DFT results

| crystal | symmetry | case | method | remark | result | expt. |
|---|---|---|---|---|---|---|
| tetragonal iron cobalt germanide (Fe3Co4Ge) | P4/mmm | - | PBEsol+SOC | - | net spin moment 1.80 Bohr magnetons per atom | - |
| InAl3Se4 | P63mc | at 4.5 GPa | r2SCAN+D3(BJ) | - | unit-cell parameter a 3.713 angstrom; unit cell dimension c 31.27 angstrom; volumetric mass density 4.551 g/cm3; average nearest-neighbor distance ⟨d_NN⟩ 2.457 angstrom; minimum distance from Al to its nearest neighbors 2.416 angstrom; d_max from Al to its first coordination shell 2.606 angstrom | - |
| orthorhombic indium aluminum antimonide (InAl3Sb4) | Pmm2 | [100] axis strained uniaxially by -0.8% | PBEsol | - | cell volume per atom 30.3 Å3/atom | - |
| hexagonal Mg-Co-Sn compound Mg2CoSn | P6_3/mmc | [11-20] axis strained uniaxially by -2% | r2SCAN | without LO-TO splitting | maximum zone-center phonon frequency (no LO-TO splitting) 295 cm⁻¹ | - |
| orthorhombic Ta-Nb-Mn compound TaNb2Mn | Immm | - | MACE-MPA-0 (machine-learned potential) | - | cell volume per atom 16.3 Å3/atom | - |
| tetragonal Ti-Ta-Mo compound Ti2TaMo3 | P4mm | - | r2SCAN | - | cell volume per atom 16.2 Å3/atom | - |
| KN3 | R-3m | - | PBEsol | - | effective mass of electrons 1.09 m₀ | - |
| rhombohedral potassium rubidium bismuth fluoride (K2RbBiF6) | R3 | - | SCAN+rVV10 | - | calculated energy gap 5.19 eV | - |
| hexagonal Ti-Zn compound TiZn3 | P6_3/mmc | - | AM05 | - | cell volume per atom 14.0 Å3/atom | TiZn3 (Pm-3m): volume 15.20 Å³/atom (diffraction) |
| Y3PdAg2 | P4/mmm | on the lattice of Y3PdZn2 | r2SCAN | - | average nearest-neighbor distance ⟨d_NN⟩ 3.049 angstrom; mean Ag-site bond distance (CN = 14) 3.286 angstrom | - |
| hexagonal La-Cd compound LaCd5 | P6/mmm | - | vdW-DF3-opt1 | - | cell volume per atom 23.7 Å3/atom | - |
| Ge2Si5C | Cmm2 | - | PBEsol | - | density of electronic states g(E) within roughly 0.2 eV on either side of the Fermi level 0.066 states/eV per atom | - |
| tetragonal copper aluminum diselenide | P4_2/m | (001)-plane biaxial strain: +0.75% | HSE06 | - | unit-cell parameter a 6.148 angstrom; unit cell dimension c 6.176 angstrom; volumetric mass density 3.534 g/cm3; average nearest-neighbor distance ⟨d_NN⟩ 2.323 angstrom; minimum distance from Se to its nearest neighbors 2.292 angstrom; d_max from Se to its first coordination shell 2.416 angstrom | unstrained CuAlSe2 (chalcopyrite, I-42d): density 4.7 g/cm³ |
| fluorite-type platinum dialuminide | Fm-3m | - | r2SCAN | without LO-TO splitting | maximum zone-center phonon frequency (no LO-TO splitting) 297 cm⁻¹ | - |
| orthorhombic Ga2AlBP4 | Amm2 | - | r2SCAN | without LO-TO splitting | maximum zone-center phonon frequency (no LO-TO splitting) 611 cm⁻¹ | - |
| Nb5Ni | P4/mmm | - | r2SCAN | - | cell volume per atom 16.8 Å3/atom | Nb5Ni (Fd-3m): volume 16.44 Å³/atom (diffraction) |